Simulation summary

compound & space group & theory & result & measured \\
\hline
RbTiCl3 & P-6m2 & r²SCAN+rVV10 & V/N 24.8 Å3/atom & - \\
Li2SrSiO4 & I-42m & r2SCAN meta-GGA & ρ_calc 3.62 g/cm3; energy above the lowest-energy combination of other phases 10 meV/atom; crystal binding energy relative to isolated atoms 5.51 eV/atom & - \\
Fe2BiKO5 & R3 & r²SCAN+U & V/N 15.2 Å3/atom & - \\
W2CoB2 & Immm & DFT (PBE) & ΔHf -0.46 eV/atom & - \\
Ra(N3)2 & C2/m & PBEsol, on the structure from r²SCAN & electronic part of the relative permittivity from the PBEsol functional 2.9 & - \\
cupric perrhenate (CuRe2O8) & P-1 & r²SCAN+rVV10 & total magnetic moment per atom 0.09 μB/atom & CuRe2O8 (C2/m): saturation moment per atom 0.09091 μB (powder, 2 K, VSM M-H curve to 9 T) \\
rock-salt zirconium mononitride & - & DFT (PBE) & V/N 12.1 Å3/atom & volume 11.99 Å³/atom (diffraction) \\
CoBa3O5 & I4/mcm & r2SCAN meta-GGA & calculated smallest valence-to-conduction band separation at the same k-point 0.81 eV & - \\
Al4Li2O7 & C2/m & r2SCAN meta-GGA & V/N 8.2 Å3/atom & - \\
MgIn2Te4 & I-42m & DD-r²SCANH with spin-orbit coupling & bandgap difference (lowest direct − fundamental, DD-r2SCANH) 0.00 eV & - \\
Pd3Li & Pm-3m & DFT (PBEsol) & ΔHf -0.24 eV/atom & - \\
GeTaS3 & P21/m & r²SCAN+rVV10 & total magnetic moment per atom 0.00 μB/atom & - \\